We ran DFT-HSE06 on K<sub>2</sub>H<sub>2</sub>Se in C2/c (at the lattice parameters of K<sub>2</sub>H<sub>2</sub>Te) and found that its softest optical mode frequency at q = 0 (negative if unstable) is -100.8 cm^-1.

We ran PET-MAD-S 1.6 (machine-learned potential) on Ga<sub>7</sub>P<sub>2</sub>As<sub>3</sub>Sb<sub>2</sub> in R3m and found that its formation energy per atom is -0.36 eV atom⁻¹.

When NaMg<sub>2</sub>InSe<sub>2</sub>S<sub>2</sub> in Fmm2 is calculated with PBEsol+SOC (remark: doubtful: it includes the strain energy of another functional's geometry), the formation energy per atom is -1.04 eV atom⁻¹.

When HfOI<sub>2</sub> in Cm is calculated with MACE-MPA-0+D3(BJ) (machine-learned potential), the highest Γ-point phonon frequency of the simulation cell is 437.6 cm^-1.

We ran DFT-PBEsol on La2RuC in Immm (remark: without LO-TO splitting) and found that its maximum zone-center phonon frequency (no LO-TO splitting) is 730 cm^-1.

When TiMoWAl in P4mm is calculated with DFT (LDA), the DOS within ~0.2 eV of E<sub>F</sub> is 0.600 states/eV per atom and the average v<sub>F</sub> is 2.815 10⁵ m/s.

We ran DFT-PBEsol on GeTe<sub>3</sub> in P4/mmm and found that its softest optical mode frequency at q = 0 (negative if unstable) is -80.63 cm^-1.

When Mg<sub>6</sub>La<sub>4</sub>LiAg in Fmm2 is calculated with SevenNet-l3i5 (machine-learned potential), the softest optical mode frequency at q = 0 (negative if unstable) is -144.8 cm^-1.

When NaRuPb<sub>2</sub>O<sub>6</sub> in R3 is calculated with DFT-HSE06 (remark: doubtful: it relaxed to a cell whose proportions differ from the given one's by over 8%), the magnetic moment per atom is 0.30 Bohr magnetons per atom.

When NaInSe<sub>2</sub> in P-6m2 is calculated with DFT-PBEsol, the volume is 25.6 Å³ per atom. When NaInSe2 (R-3m) is measured, the volume is 23.79 Å³/atom (diffraction).

When 1T-hafnium ditelluride in P-3m1 (external pressure of 1.5 GPa) is calculated with rev-vdW-DF2 (remark: without LO-TO splitting), the maximum zone-center phonon frequency (no LO-TO splitting) is 187 cm^-1.

When Sc<sub>4</sub>Co in P-1 is calculated with DFT-HSE06, the volume is 20.9 Å³ per atom.

We ran DFT-r2SCAN on AlAgCu4 in F-43m and found that its ρ<sub>calc</sub> is 8.154 g/cm³, its nearest-neighbor distance averaged over all atoms is 2.546 Å, its unit-cell edge length a is 6.818 Å and its mean bond length between the Al site and its 16 nearest neighbours is 2.857 Å.

We ran DFT-PBEsol on TaTiSi in I4/mmm (on the lattice of ZrTiSi) and found that its 300 K lattice-scattering resistivity in the basal plane is 25.24 μΩ-cm, its phonon contribution to the c-axis resistivity at 300 K is 61.53 μΩ-cm, its electron-phonon coupling strength λ is 0.427 and its electronic mean free path ℓ at 300 K is 4.717 nm.

We ran DFT-r2SCAN on HfTaN in P3m1 and found that its formation energy per atom is -1.20 eV atom⁻¹.

When B<sub>5</sub>N<sub>4</sub>As in I-4m2 is calculated with SOGGA, the volume is 7.1 Å³ per atom.

When ordered Mg<sub>0.6</sub>Zn<sub>0.4</sub>O in C2/m is calculated with PET-OMat-S (machine-learned potential), the volume is 9.9 Å³ per atom.

We ran DFT-PBEsol on MgHg<sub>3</sub>Se<sub>3</sub>Te in P3m1 and found that its volume is 29.6 Å³ per atom.

We ran DFT-PBEsol on Sr<sub>2</sub>AlAsO<sub>6</sub> in Fm-3m (+2% [111] uniaxial strain) and found that its softest optical mode frequency at q = 0 (negative if unstable) is 72.11 cm^-1.

When ordered Sc<sub>0.5</sub>Ga<sub>0.5</sub>N in R-3m (external pressure of 5 GPa) is calculated with GLLB-SC, the calculated smallest direct gap is 4.308 eV.

When BaPdLi<sub>2</sub> in R-3m is calculated with DFT-r2SCAN (remark: without LO-TO splitting), the maximum zone-center phonon frequency (no LO-TO splitting) is 388 cm^-1.

We ran DFT-r2SCAN on B11 TiAu in P4/nmm (+3.38% shear strain between [110] and [001]) and found that its nearest-neighbor distance averaged over all atoms is 2.682 Å, its shortest Ti–neighbor distance in the first coordination shell is 2.682 Å and its maximum first-shell bond length around titanium is 3.326 Å.

When W<sub>2</sub>Co<sub>3</sub>Al in Cmmm is calculated with DFT-PBEsol, the volume is 12.3 Å³ per atom.

When Sc<sub>2</sub>CuPd in Fm-3m is calculated with DFT-HSE06, the DOS within ~0.2 eV of E<sub>F</sub> is 0.558 states/eV per atom and the average v<sub>F</sub> is 6.519 10⁵ m/s.

We ran MACE-MPA-0 (machine-learned potential) on Cs<sub>2</sub>CuAuI<sub>6</sub> in I4/mmm and found that its formation energy per atom is -0.86 eV atom⁻¹.

When Ca<sub>5</sub>VO<sub>6</sub> in C2/m (-1% [010] uniaxial strain) is calculated with r2SCAN+D3(BJ) (remark: not the ground state), the magnetic moment per atom is 0.25 Bohr magnetons per atom.

We ran DFT-HSE06 on LiInSSe in I2<sub>1</sub>2<sub>1</sub>2<sub>1</sub> and found that its calculated smallest direct gap is 2.910 eV.

We ran DFT-r2SCAN on Cs6Au2IBr3 in C2 and found that its calculated smallest direct gap is 3.672 eV.

We ran DFT-r2SCAN on Ca<sub>3</sub>Ga<sub>2</sub>O<sub>6</sub> in I4/mmm (external pressure of 6 GPa) and found that its volume is 11.7 Å³ per atom.

We ran DFT (LDA) on palladium diarsenide in Pa-3 and found that its formation energy per atom is -0.37 eV atom⁻¹.

When SrZrSi<sub>2</sub>O<sub>7</sub> in C2 is calculated with rev-vdW-DF2, the calculated smallest direct gap is 4.806 eV.

When CrCoNi<sub>2</sub> in P4/mmm (at the lattice parameters of CrCoPt<sub>2</sub>) is calculated with DFT-r2SCAN (remark: without LO-TO splitting), the maximum zone-center phonon frequency (no LO-TO splitting) is 220 cm^-1.